We ran WC on MgHf₂Zn (P4mm, no. 99) and found that its average volume per atom is 19.5 Å³/atom.
When Sr₂CuPdAl₆ (Amm2, no. 38) is calculated with HSE03, the average volume per atom is 20.7 Å³/atom.
We ran PET-OMAD-S (machine-learned potential) on alpha-anhydrous magnesium sulfate and found that its average volume per atom is 11.1 Å³/atom. Experiment gives it a volume of 10.96 Å³/atom (4 K, diffraction).
When SrLa₂O₄ (Cmcm, no. 63) is calculated with DFT-r2SCAN, the average volume per atom is 17.4 Å³/atom.
When Ta₃PdZn₂ (P4/mmm, no. 123) is calculated with DFT-PBEsol, the average volume per atom is 15.6 Å³/atom.
We ran TM on Mn₆N (P-31m, no. 162) (+1.6% biaxial strain in the (0001) plane) and found that its average volume per atom is 10.0 Å³/atom.
When TiNb₂Al₉ (P-3m1, no. 164) is calculated with PET-OMAD-S (machine-learned potential), the average volume per atom is 15.5 Å³/atom.
We ran GAM on SrCd₂N₂ (P-3m1, no. 164) and found that its average volume per atom is 18.0 Å³/atom.
We ran DFT-r2SCAN on RuB (P-6m2) (+1% biaxial strain in the (10-10) plane) and found that its average volume per atom is 10.2 Å³/atom.
We ran DFT-PBEsol on Ta₃W₅ (I-4m2, no. 119) and found that its average volume per atom is 16.3 Å³/atom.
We ran SCAN on manganese monotelluride (MnTe) (F-43m, no. 216) and found that its average volume per atom is 31.8 Å³/atom. Experiment gives MnTe (P63/mmc) a volume of 25.08 Å³/atom (diffraction).
When Al₂B₅N₆P (R3m, no. 160) (+3% biaxial strain in the (0001) plane) is calculated with DFT-PBEsol, the average volume per atom is 8.4 Å³/atom.